Simulation summary

DFT-PBEsol predicts that lead hafnate in P4mm, tetragonal has a volume of 14 Å³ per atom. Experimentally, PbHfO3 (Pbam) has a volume of 13.97 Å³/atom (diffraction).

DFT-PBEsol gives In2Ga5As2Sb5 in Cm (+1% biaxial strain in the (100) plane) an energy relative to the unstrained cell of 1.662 meV/atom and a mean in-plane stress, positive in tension of 0.998 GPa.

DFT-PBEsol predicts that HfZr2Ti3N6 in C2/m has a volume of 11 Å³ per atom.

DFT-PBE gives MnFePtNi in Pmmm, orthorhombic (+1.5% biaxial strain in the (010) plane) (remark: not the ground state) a net magnetic moment of 1.4 μB per atom.

PET-OMat-S (machine-learned potential) predicts that Nb2CAs MAX phase (-2.4% biaxial strain in the (0001) plane) has an energy relative to the unstrained cell of 16.00 meV/atom and a mean in-plane stress, positive in tension of -7.359 GPa.

DFT-PBE gives Ti2V2Si3Pd in Pm, monoclinic a density of states within about 0.2 eV of the Fermi level of 0.762 states/eV per atom.

PBE+D3(BJ) gives Se3Cl2 in P21/c, monoclinic (-1.2% uniaxial strain along [100]) a calculated band gap of 1.5 eV.

DFT-PBE gives AgCu3Ni2Sn2 in R3m, rhombohedral a volume of 15 Å³ per atom.

GW (G₀W₀@LDA) gives HfSSe in P2/m a calculated smallest direct gap of 1.168 eV.

rVV10 gives CdSn5S6 in Pm, monoclinic a volume of 25 Å³ per atom.

PBE+D3(BJ) predicts that InVN2Cl2 in Cm (-2% biaxial strain in the (100) plane) has a volume of 18 Å³ per atom.

DFT (r2SCAN) predicts that vanadium pentoxide in I4/mmm, tetragonal has a density of 2.845 g/cm³, a mean distance to the nearest neighbour of 1.775 Å, a lattice constant a of 4.933 Å, a lattice constant c of 8.726 Å and a mean distance from the V site to its 5 nearest neighbours of 1.787 Å. In the lab, V2O5 (rhombic, Pmmn) shows a density of 3.357 g/cm³ (291 K).

DFT (LDA) predicts that Ta3Sn in Pm-3n (-1.2% biaxial strain in the (001) plane) has a density of states within about 0.2 eV of the Fermi level of 1.134 states/eV per atom.

DFT-PBE gives ScBiAl2O6 in R32, rhombohedral a calculated band gap of 2.5 eV.

PET-OMat-S (machine-learned potential) gives Cd2SeTe in P3m1 a shear modulus (Hill average) of 13.72 GPa, a Young's modulus (Hill average) of 36.79 GPa, an elastic constant C11 of 58.18 GPa, an elastic constant C12 of 31.65 GPa, an elastic constant C13 of 25.74 GPa and an elastic constant C33 of 65.31 GPa.

PET-OMat-S (machine-learned potential) predicts that CdZn3S3Se in P3m1, trigonal (+1.5% biaxial strain in the (0001) plane) has an energy relative to the unstrained cell of 3.650 meV/atom and a mean in-plane stress, positive in tension of 1.689 GPa.

GW (G₀W₀@PBE) gives GeSiO4 in Cmmm, orthorhombic a calculated smallest direct gap of 5.185 eV.

DFT-PBEsol gives a sheet of PtSe2 (+1% uniaxial strain in its plane, at right angles to a shortest lattice vector) an energy relative to the unstrained cell of 0.775 meV/atom and a uniaxial stress, positive in tension of 0.668 N/m.

PET-OMAD-S (machine-learned potential) predicts that lanthanum aluminate in I4/mcm, tetragonal has a volume of 11 Å³ per atom. As measured, LaAlO3 (Pm-3m) has a volume of 11.08 Å³/atom (diffraction).

CHGNet 0.3.0 (machine-learned potential) gives K2La2Hf3O10 in I4/mmm a lowest optical phonon at the zone centre (negative if imaginary) of -94.24 cm⁻¹.

DFT-PBEsol predicts that Ta2NbC3 in C2/m, monoclinic (C2/m order) has a density of states within about 0.4 eV of the Fermi level of 0.333 states/eV per atom.

hybrid DFT (HSE06) predicts that gold(I) bromide in I41/amd, tetragonal (at 6 GPa) has a calculated smallest direct gap of 1.231 eV.

MS2 gives rock-salt hafnium nitride in Fm-3m, cubic a bulk modulus of 295 GPa. Experimentally, it has a bulk modulus of 306 GPa (rock salt).

LAK predicts that Ni3Cu3Sn2 in R-3m, rhombohedral has a volume of 14 Å³ per atom.

DFT-PBE gives ScGaO3 in C2/m, monoclinic a lattice constant a of 12.98 Å, a lattice constant b of 3.198 Å, a lattice constant c of 6.013 Å, a density of 4.433 g/cm³, a mean distance to the nearest neighbour of 1.909 Å and a β of the conventional cell of 102.4 °.

MACE-MPA-0 (machine-learned potential) gives SrPbTi2O6 in Cmcm, orthorhombic an elastic Debye temperature of 522.2 K.

DFT (LDA) gives NaCs3H4 in Pmmm, orthorhombic a mean electron effective mass of 0.40 electron masses.

HSE06@PBE gives an ultrathin sheet of Hf2PtS5Se (-1% uniaxial strain in its plane, at right angles to a shortest lattice vector) (remark: doubtful: the result may have an error that comes from the set-up or the analysis) a calculated band gap of 1.8 eV.

HSE06@PBE predicts that antifluorite Li2Te in Fm-3m has a calculated band gap of 3.1 eV.

DFT-PBE predicts that B5N4P in R3m, rhombohedral (-1.5% biaxial strain in the (0001) plane) has a calculated band gap of 0.0 eV.

revPBE predicts that Ti3CN2 in I4/mmm (on the lattice of Hf3CN2) has a density of states within about 0.2 eV of the Fermi level of 0.448 states/eV per atom.

DFT-PBE gives Zr3GeO8 in I-42m a calculated band gap of 4.1 eV.